Calculated properties

formula; symmetry; case; observed; method; theoretical band gap [eV]
AgAuPdY (100); I-4m2; slab thickness = 6.2 Å; -; DFT (PBEsol); 0.00
CuYbAs2 (100); P4/nmm; slab thickness = 7.8 Å; -; HSE06 hybrid DFT; 0.00
FeMo2Ta3 (110); P4/mmm; slab thickness = 4.5 Å; -; r2SCAN meta-GGA; 0.00
SnGeTe3; Ima2; (010) surface, 12.6 Å film; -; HSE12; 0.00
PbAgDy; P63mc; -; -; HISS; 0.00
PdBi2 (110); Fm-3m; slab thickness = 11.9 Å; bulk PdBi2 (C2/m): band gap 0 eV (a metal, no gap); HSE06 hybrid DFT; 0.00
V2Sr3O8; C2; -; V2Sr3O8 (rhombohedral, R-3m): optical gap 3.85 eV (fundamental absorption boundary, optical absorption); HSE06 hybrid DFT; 5.26
AuAl8; I4/mmm; -; -; MGGAC; 0.00